DFT results

RPBE gives Cu24AsSe9S2(001) [P1, triclinic] (remark: relaxed again to a volume 9% larger than its try's) a hydrogen adsorption energy calculated with the RPBE functional of 0.60 eV, a RPBE Ead(CO) of -0.35 eV and a ΔE_H* − ΔE_CO* from RPBE of 0.95 eV.
As measured, SrSnO3 (Pnma) has a volume of 13.07 Å³/atom (diffraction). r²SCANh gives cubic strontium stannate [Pm-3m, cubic] a volume per atom of 13 A^3/atom.
DFT (r2SCAN) predicts that Lu4Pd2N [Fd-3m, cubic] has a crystal density of 11.43 g/cm3, a formation energy with respect to competing phases of 41 meV/atom, a crystal binding energy relative to isolated atoms of 5.40 eV per atom and a Fermi-level density of states of 0.20 per eV per atom.
r²SCAN+U gives Cu2Mo2O7 [P-1, triclinic] a rigidity modulus of 29 GPa and an E-modulus of 75 GPa.
r²SCANh gives Ti5Sn17O38(AsO6)(AsO4) [C2, monoclinic] a volume per atom of 12 A^3/atom.
r²SCAN+rVV10 predicts that SnGe6Si [P-42m] has a formation enthalpy of 0.0 eV per atom.
DFT (r2SCAN) predicts that TiB4 [C2/m, monoclinic] has a magnetic moment of 0.0 μB per atom.
DFT (r2SCAN) gives barium dititanate (BaTi2O5) [C2, monoclinic] a B0 of 132 GPa.
DFT (r2SCAN) gives helium at an interstitial site in RbKAl2Ta2O6F6 [Imm2, orthorhombic] (remark: in a cell of 18 atoms) a binding energy for single-He insertion of -0.21 eV and a relaxation volume of one He interstitial of 3.4 Å³.
DFT (r2SCAN) gives Cs16K2Ti4O17 [P-1, triclinic] a crystal density of 4.47 g/cm3, a formation energy with respect to competing phases of 18 meV/atom and a crystal binding energy relative to isolated atoms of 4.16 eV per atom.
DFT (r2SCAN) gives Y2AlSi [Amm2, orthorhombic] a volume per atom of 23 A^3/atom.
DFT (r2SCAN) predicts that NiIr2O6 [P321, trigonal] has a rigidity modulus of 117 GPa and an E-modulus of 303 GPa.